Formula  Space group  System  Theory  Remark  Result  lab value
LiInSeTe  I212121  (001) plane strained biaxially by +1.5%, remaining dimensions unchanged  HSE06@PBE  -  calculated bandgap 2.08 eV  -
Mn6Pt5Cu  Pmmm  -2.4% biaxial strain in the (010) plane  DFT-PBE  -  volume 14.6 Å³ per atom  -
Pb2TeSe  Pmc21  -  rev-vdW-DF2  -  calculated bandgap 0.42 eV  PbSe0.5Te0.5 (alloy, Fm-3m): band gap = 0.3 eV (300 K, optical gap)
LiLa4CuO8  Cmmm  +1.6% axial strain in the [100] direction  PET-MAD-S 1.6 (machine-learned potential)  -  volume 13.0 Å³ per atom  unstrained LiLa4CuO8 (Cmmm): volume = 12.96 Å³/atom (diffraction)
HfZrSnS6  P3m1  (0001) in-plane biaxial strain of +1%  PBE+D3(BJ)  -  energy relative to the unstrained structure 1.926 meV atom⁻¹; half-trace of the in-plane stress tensor (compression negative) 1.559 GPa  -
TiSSe  -  2D slab  DFT-PBE  -  density of states within about 0.2 eV of the Fermi energy 0.273 states/eV per atom; mean 2D Young's modulus 62.39 N/m  -
Co3PtSi4  R3  -  SevenNet-l3i5 (machine-learned potential)  without LO-TO splitting  top zone-centre optical mode 388 1/cm  -
CuInTe2  R-3m  -  DFT-PBEsol  -  volume 23.9 Å³ per atom  CuInTe2 (I-42d): volume = 29.33 Å³/atom (diffraction)
In2AlGaP3As  Pmm2  P = 3 GPa  DFT-PBE  doubtful  static dielectric constant 13.0  -
CoPt2NiSi4  Pm  same cell size and shape as CoPt2NiGe4  DFT (LDA)  -  density of states within about 0.2 eV of the Fermi energy 0.370 states/eV per atom  -
PdPtSbBi  P3m1  strained +5.4% in shear between [11-20] and [0001]  DFT-PBE  -  density of states within about 0.2 eV of the Fermi energy 0.552 states/eV per atom; average v_F 6.940 10⁵ m/s; energy relative to the unstrained structure 5.962 meV atom⁻¹; σ_shear 1.543 GPa  -
half-Heusler HfNiPb  -  -  DFT-PBEsol  without LO-TO splitting  top zone-centre optical mode 218 1/cm  -